Computed values

1. ZnMgSrSi2 (space group #82): MS2 (remark: doubtful: it includes the strain energy of another functional's geometry) heat of formation -0.3 eV/atom
2. SnPd3 (space group #225): GGA-PBEsol crystallographic density Dx 11.54 g/cm^3, mean nearest-neighbour distance 2.735 Å, lattice constant a 6.316 Å, average nearest-neighbor distance at the 8-coordinate Pd site 2.735 Å
3. C4H8N2O3 (space group #4), pressurized to 3 GPa: evGW@r2SCAN computed lowest direct bandgap 8.462 eV
4. MoFeCa2O6 (space group #87), constrained to the Sr2FeMoO6 lattice: HSE (remark: doubtful) highest spin moment of any atom 4.067 Bohr magnetons; vs experiment: unstrained MoFeCa2O6 (P21/c): ordered moment 4 μB (for Fe, neutron diffraction)
5. Sn3ZnMg2O6 (space group #8): MACE-MPA-0 (machine-learned potential) (remark: without LO-TO splitting) highest-frequency Γ mode without LO–TO splitting 520 cm^-1
6. C8H4N2S2 (space group #14), pressurized to 6 GPa: r2SCAN+D3(BJ) (remark: without LO-TO splitting) highest-frequency Γ mode without LO–TO splitting 3263 cm^-1
7. Al2NiMn (space group #123): DFT-LDA magnetic moment 0.5 μ_B/atom; vs experiment: Ni0.5Mn0.5Al (alloy, Pm-3m): saturation moment per atom 0.385 μB (4 K, vibrating sample magnetometry)
8. niobium(IV) selenide (space group #205): rev-vdW-DF2 B0 103 GPa; vs experiment: NbSe2 (P63/mmc): bulk modulus 41 GPa
9. SnPbS2 (space group #123): r²SCAN heat of formation -0.5 eV/atom
10. Y3AsS3 (space group Cm), on the lattice of In3AsS3: HSE computed lowest direct bandgap 2.393 eV, median energy of optical transitions 6.060 eV
11. Y2H2FBr3 (space group #156): PET-MAD-S 1.6+D3(BJ) (machine-learned potential) lowest zone-center optical phonon frequency (negative if imaginary) 24.24 cm^-1
12. TaLa2SrO6 (space group #148): SevenNet-l3i5 (machine-learned potential) B0 80 GPa
13. Ti2Ta (space group #227): BLYP electronic DOS in a window of about ±0.2 eV centered on the Fermi energy 2.101 states/eV per atom, spin polarization ratio near the Fermi energy 2.84 %, highest spin moment of any atom 0.449 Bohr magnetons
14. NbPt2Co (space group P4/mmm): r²SCAN volume per atom 14 Å³/atom
15. In2NaI3 (space group #71): GGA-PBEsol (remark: without LO-TO splitting) highest-frequency Γ mode without LO–TO splitting 129 cm^-1
16. La6GeTe3S2 (space group #12), [010] axis strained uniaxially by +2.4%: EV93 computed bandgap energy 0.0 eV
17. Pb2Ba (space group #164): WC computed bandgap energy 0.0 eV
18. Pt4UB (space group #191), ε_biax = +1% in the (11-20) plane: HSE (remark: doubtful: the cells may be in different spin or electronic states, so their differences needn't come from the stated change) electronic DOS in a window of about ±0.4 eV centered on the Fermi energy 0.333 states/eV per atom, spin polarization ratio near the Fermi energy 15.50 %, highest spin moment of any atom 2.099 Bohr magnetons, E_strain -3.237 meV atom⁻¹
19. V2NbP (space group #63), ε_biax = -2% in the (001) plane: PBEsol+DMFT largest screened d-shell local moment in the paramagnetic phase 0.120 Bohr magnetons, largest instantaneous d-electron local moment 1.831 Bohr magnetons, quasiparticle mass enhancement 1/Z 1.215
20. Bi3KCs (space group #69): r²SCAN volume per atom 46 Å³/atom
21. Ga2ZnY3 (space group #139): SevenNet-0 (machine-learned potential) volume per atom 23 Å³/atom
22. SnGeSeTe (space group #166), R-3m-type order, 38% pairs of dissimilar atoms: PET-MAD-S 1.6 (machine-learned potential) volume per atom 27 Å³/atom
23. Fe6Cu3PdNi2 (space group P4/mmm), -1.5% biaxial strain in the (001) plane: GGA-PBEsol magnetic moment 1.4 μ_B/atom
24. pyrochlore V2Lu2O7 (space group #227), pressurized to 4 GPa: AM05 magnetic moment 0.2 μ_B/atom; vs experiment: V2Lu2O7 (Fd-3m): net moment 0.176 μB/atom (at 5 K, by magnetisation measurements, on a polycrystal)